{"formula": "Ca₃Ag₃As₂P", "sg": "P31m, #157", "case": "neutral Agᵢ, calculated in a cell of 27 atoms", "xc": "PBEsol", "calculated energy gap between occupied and unoccupied states [eV]": 0.000}
{"formula": "hcp Ru(101̄0) surface", "case": "9.4 Å thick", "xc": "PW91", "average DOS within approximately ±0.2 eV of the Fermi level [states/eV per atom]": 1.300}
{"formula": "1T-PtSe₂", "sg": "P3̄m1, #164", "case": "Bi(Se), 1/18 substitution", "xc": "optB88-vdW", "remark": "doubtful: it includes the strain energy of another functional's geometry", "ΔE_sub [eV]": 0.23}
{"formula": "CaBe₂Ge₂ (calcium beryllium germanide)", "sg": "P4/nmm, #129", "case": "(100) surface plane, 8.1 Å thick", "xc": "PW91", "remark": "doubtful: it includes the strain energy of another functional's geometry", "E_surf [J m-2]": 0.87}
{"formula": "RuPdSi4", "sg": "R-3m", "case": "neutral Ru vacancy, 24-atom cell, from the pure elements", "xc": "WC", "remark": "doubtful: it includes the strain energy of another functional's geometry", "ΔE_f [eV]": 1.62}
{"formula": "hexagonal CsCdBr₃(101̄0) surface", "case": "6.8 Å thick", "xc": "revPBE", "calculated E_g [eV]": 3.51, "observed": "bulk CsCdBr3 (P63/mmc): optical gap = 4.1 eV (experimental value quoted from earlier work)"}
{"formula": "Ga₄AlPAs₄", "sg": "Imm2, #44", "xc": "LDA", "remark": "doubtful: it includes the strain energy of another functional's geometry", "enthalpy of formation [eV per atom]": -0.36}
{"formula": "Ta₂WMoP₄ (tantalum tungsten molybdenum phosphide)", "sg": "Cm, #8", "case": "neutral Mo(Ta) (site 1 of 2), 24-atom cell, chemical potentials of the pure elements", "xc": "PET-OMat-S (machine-learned potential)", "ΔE_f [eV]": 0.52}
{"formula": "NaLiAl₂S₄ (sodium lithium aluminum sulfide)", "sg": "P3m1, #156", "case": "(112̄0) surface plane, 9.6 Å thick", "xc": "PBE+D3", "remark": "doubtful: it includes the strain energy of another functional's geometry", "E_surf [J m-2]": 0.23}
{"formula": "CuPt-ordered GaP₀.₅As₀.₅(112̄0) surface", "sg": "R3m, #160", "case": "6.0 Å thick", "xc": "PBE", "average nearest-neighbour interatomic distance [Å]": 2.396, "z_max − z_min of the slab's atomic positions [Å]": 4.558, "minimum distance between any two atoms [Å]": 2.349}
{"formula": "Mo2WSe3Te3", "case": "sheet", "xc": "PBE", "remark": "doubtful: it includes the strain energy of another functional's geometry", "ΔE_mix vs. isostructural 2D WSeTe and 2D MoSeTe [meV per atom]": -1.818}
{"formula": "Ca2Ti2MnO8", "sg": "C2/m", "case": "(110) surface, 5.2 Å film", "xc": "SevenNet-l3i5+D3(BJ) (machine-learned potential)", "E_surf [J m-2]": 1.12}
{"formula": "FeNiB₂ (iron nickel boride)", "sg": "P2₁/m, #11", "case": "(010) surface plane, 4.5 Å thick", "xc": "LDA", "remark": "doubtful", "average DOS within approximately ±0.2 eV of the Fermi level [states/eV per atom]": 0.657}
{"formula": "Ga₃PAs₂(010) surface", "sg": "Imm2, #44", "case": "12.0 Å thick", "xc": "PBE", "average nearest-neighbour interatomic distance [Å]": 2.412, "z_max − z_min of the slab's atomic positions [Å]": 10.49, "minimum distance between any two atoms [Å]": 2.358}
{"formula": "hcp La", "sg": "P6₃/mmc, #194", "xc": "r²SCAN", "lattice parameter a [Å]": 3.823, "cell parameter along the c axis [Å]": 6.002, "theoretical density [g/cm³]": 6.072, "average nearest-neighbour interatomic distance [Å]": 3.725, "minimum distance between any two atoms [Å]": 3.725, "observed": "La (hcp, P63/mmc): density = 6.174 g/cm³"}
{"formula": "TiSi3C4", "sg": "P3m1", "case": "(11-20) surface, 4.7 Å film", "xc": "HSE06", "remark": "doubtful: the step to a band edge, which was taken from another method's bands, may not hold here", "calculated E_g [eV]": 0.43}
{"formula": "CdCl2-type MgCl₂", "case": "2D slab, 2 ML", "xc": "LDA", "EA [eV]": 3.20}
{"formula": "In3PSb2", "sg": "Imm2", "case": "(010) surface, 20.1 Å film", "xc": "PBE+D3(BJ)", "calculated smallest direct gap [eV]": 0.216}
{"formula": "Zr2SeTe3", "sg": "P3m1", "case": "Nb substituting for Zr (next to 6 Te), 12.5% Nb", "xc": "PBE+D3(BJ)", "lattice parameter a [Å]": 3.783, "cell parameter along the c axis [Å]": 13.31, "mean dopant-site bond length (CN = 6) [Å]": 2.818, "relative change in volume per atom [%]": -2.163}
{"formula": "FeTi₂P₂Cl₂(010) surface", "sg": "Cm, #8", "case": "8.2 Å thick", "xc": "PBE", "remark": "doubtful", "EA [eV]": 4.35}
{"formula": "hcp Ti(101̄0) surface", "case": "12.7 Å thick", "xc": "PET-OMat-S (machine-learned potential)", "E_surf [J m-2]": 1.81, "observed": "Ti (P63/mmc): mean surface energy = 1.7 J/m²"}
{"formula": "CuSn4", "sg": "Ccce", "xc": "PBEsol", "volume per atom [Å³ per atom]": 23.3}
{"formula": "WTi₃C₄ (tungsten titanium carbide)", "sg": "R3̄m, #166", "case": "Ta(Ti) (site 2 of 2), 1/12 substitution", "xc": "LDA", "average DOS within approximately ±0.4 eV of the Fermi level [states/eV per atom]": 0.307}
{"formula": "BaAg2SnSe4", "sg": "I222", "xc": "PBEsol", "volume per atom [Å³ per atom]": 27.4, "observed": "volume = 27.81 Å³/atom (298 K, diffraction)"}
{"formula": "ordered Hf₀.₈Zr₀.₂C(110) surface", "sg": "C2/m, #12", "case": "12.3 Å thick", "xc": "PBEsol", "average nearest-neighbour interatomic distance [Å]": 2.199, "z_max − z_min of the slab's atomic positions [Å]": 11.39, "minimum distance between any two atoms [Å]": 2.032}
{"formula": "In2Ga3Sb5", "sg": "Imm2", "xc": "PBEsol", "Debye characteristic temperature from elastic data [K]": 225.5}
{"formula": "TaMoCo2", "sg": "Pmmm", "case": "(110) surface, 4.3 Å film", "xc": "PBEsol", "average nearest-neighbour interatomic distance [Å]": 2.484, "z_max − z_min of the slab's atomic positions [Å]": 2.488, "minimum distance between any two atoms [Å]": 2.471}
{"formula": "intermetallic Fe₆GaBi", "sg": "P6̄m2, #187", "case": "Cu(Fe) (site 1 of 2), 1/18 substitution", "xc": "PBE", "average DOS within approximately ±0.4 eV of the Fermi level [states/eV per atom]": 0.784, "spin polarization near E_F [%]": -19.95, "net μ_spin per cell [Bohr magnetons]": 37.71, "maximum spin magnetic moment on a single atom [Bohr magnetons]": 2.228}
{"formula": "Hf3VSi4Ge4", "sg": "C222", "xc": "LAK", "remark": "doubtful: it includes the strain energy of another functional's geometry", "enthalpy of formation [eV per atom]": -0.22}
{"formula": "intermetallic NbMo(010) surface", "sg": "Cmmm, #65", "case": "4.5 Å thick", "xc": "PBEsol", "average DOS within approximately ±0.2 eV of the Fermi level [states/eV per atom]": 1.283}
{"formula": "trigonal Te", "sg": "P3121", "case": "neutral Te vacancy, 27-atom cell, from the pure elements", "xc": "PW91", "remark": "doubtful: it includes the strain energy of another functional's geometry", "ΔE_f [eV]": 0.27, "observed": "Te (P3121): vacancy formation energy = 0.8 eV (single crystal, approximate, from quenched-in acceptor concentration attributed to vacancies, quenching)"}
{"formula": "C(110) surface", "sg": "Fd3̄m, #227", "case": "3.8 Å thick hydrogen-passivated film", "xc": "PBEsol", "calculated E_g [eV]": 2.78, "observed": "bulk C (diamond, Fd-3m): band gap = 5.4 eV (300 K)"}